First-principles data

1. Al2PAs (R3m, No. 160), at 1 GPa: HSE06@PBE computed bandgap energy 2.07 eV
2. Cu2NiPbS4 (I-4), +1.6% uniaxial strain along [001]: SevenNet-0 (machine-learned potential) V/N 20.2 Å³/atom
3. AgCuIn4 (I422, No. 97), -3% biaxial strain in the (110) plane: SevenNet-l3i5 (machine-learned potential) V/N 21.6 Å³/atom
4. NbRu2Al (Fm-3m, No. 225), at 3 GPa: r2SCAN meta-GGA V/N 14.4 Å³/atom; vs measured: NbRu2Al (Fm-3m) at ambient pressure: volume = 14.43 Å³/atom (diffraction)
5. WPtSi (Pnma, No. 62): MACE-MPA-0 (machine-learned potential) (remark: doubtful: it relaxed to a cell whose proportions differ from the given one's by over 8%) V/N 14.4 Å³/atom
6. Li8GeO6 (P63cm, No. 185), +4.5% uniaxial strain along [1-100]: rigid-ion Morse (force field) V/N 9.7 Å³/atom; vs measured: unstrained Li8GeO6 (P63cm): volume = 9.37 Å³/atom (diffraction)
7. La3GdO4Cl4 (Pmm2, No. 25): PBE+U net magnetization 0.58 μ_B/atom
8. InGa3O6 (Cm, No. 8), +1% biaxial strain in the (010) plane: DFT (PBEsol) V/N 11.8 Å³/atom
9. La2RuAlO6 (P4/mmm, No. 123): revPBE N(E) within ~0.2 eV of EF 0.292 states/eV per atom, spin polarization ratio near the Fermi energy -25.02 %
10. Al6Se7 (P21/m, No. 11), on the lattice of In6Se7: DFT (PBE) mean nearest-neighbour distance 2.524 angstrom, mean first-shell distance at the Al site 2.827 angstrom
11. marcasite-type FeSe2 (Pnnm, No. 58): r²SCAN+SOC computed bandgap energy 0.76 eV; vs measured: band gap = 0.9 eV
12. CuSn2ZnO4 (P4mm, No. 99): AM05 computed bandgap energy 0.00 eV
13. Bi2Te3 (R-3m, No. 166): PET-OMAD-S+D3(BJ) (machine-learned potential) (remark: without LO-TO splitting) highest phonon wavenumber at q = 0 (without LO–TO splitting) 138 cm⁻¹; vs measured: highest zone-centre phonon = 134 cm⁻¹ (single crystal, 298 K, A1g Raman mode, bulk, Raman spectroscopy)
14. NbMo3S8 (Pmm2, No. 25): r²SCAN+D3(BJ) (remark: doubtful) N(E) within ~0.4 eV of EF 0.224 states/eV per atom
15. 2H delafossite CuGaO2: PET-OMAD-S+D3(BJ) (machine-learned potential) V/N 10.7 Å³/atom; vs measured: CuGaO2 (R-3m): volume = 11.32 Å³/atom (diffraction)
16. CaCNSb (R3m, No. 160), at 0.5 GPa: MACE-MPA-0 (machine-learned potential) lowest Γ-point phonon frequency excluding acoustic modes (imaginary reported as negative) 88.91 cm⁻¹
17. HfO2 (C2/m, No. 12), -0.8% biaxial strain in the (100) plane: PET-OMAD-S (machine-learned potential) V/N 14.2 Å³/atom; vs measured: unstrained HfO2 (P21/c): volume = 11.53 Å³/atom (diffraction)
18. WFe2Al (Fm-3m, No. 225): r2SCAN meta-GGA (remark: not the ground state) N(E) within ~0.2 eV of EF 0.698 states/eV per atom, average electron speed at the Fermi level 1.955 10⁵ m/s, spin polarization ratio near the Fermi energy 92.85 %, c11 250.3 GPa, c12 257.6 GPa, c44 144.4 GPa
19. MgSnO2 (P3m1, No. 156): DFT (PBE) V/N 16.0 Å³/atom
20. Li2MnF4 (Cmmm, No. 65): PBE+U computed bandgap energy 3.81 eV
21. Ni2Si (I4/mmm, No. 139): DFT (PBEsol) N(E) within ~0.2 eV of EF 0.412 states/eV per atom, average electron speed at the Fermi level 6.457 10⁵ m/s
22. Cs2FeGaS4 (C2): DFT (PBE) net magnetization 0.00 μ_B/atom
23. CdZnSeTe (P3m1, No. 156), -4.5% uniaxial strain along [1-100]: PET-MAD-S 1.6 (machine-learned potential) V/N 28.2 Å³/atom
24. L12 TiZn3: r²SCAN+rVV10 V/N 14.5 Å³/atom; vs measured: volume = 15.20 Å³/atom (diffraction)
25. rocksalt GaN, +1.6% uniaxial strain along [111], other dimensions held: DFT (PBE) computed Eg (direct) 2.119 eV; vs measured: unstrained GaN (2H, P63mc): band gap = 3.4 eV
26. Pb3Si (P3m1): WC computed bandgap energy 0.00 eV
27. GeBiSbSe4, ultrathin sheet: HSE06@PBE computed Eg (direct) 0.841 eV
28. Li2Al2SiGe3O12 (P1, No. 1), -1.6% uniaxial strain along [100]: HSE06@PBE computed Eg (direct) 5.640 eV
29. In4P3As (Amm2, No. 38): HSE06@PBE computed Eg (direct) 0.753 eV
30. Ba6In5N (R-3c, No. 167): PET-OMat-S (machine-learned potential) V/N 37.2 Å³/atom; vs measured: volume = 35.98 Å³/atom (293 K, diffraction)
31. ZrNbSi4 (F222, No. 22): DFT (PBEsol) crystallographic density Dx 5.389 g/cm3, mean nearest-neighbour distance 2.593 angstrom, lattice parameter a 4.931 angstrom, cell parameter along the b axis 8.441 angstrom, c lattice constant 8.779 angstrom, mean Nb-site bond distance (CN = 10) 2.756 angstrom
32. Ga3P2As (P3m1, No. 156), +1.6% biaxial strain in the (0001) plane: LDA+SOC computed Eg (direct) 0.877 eV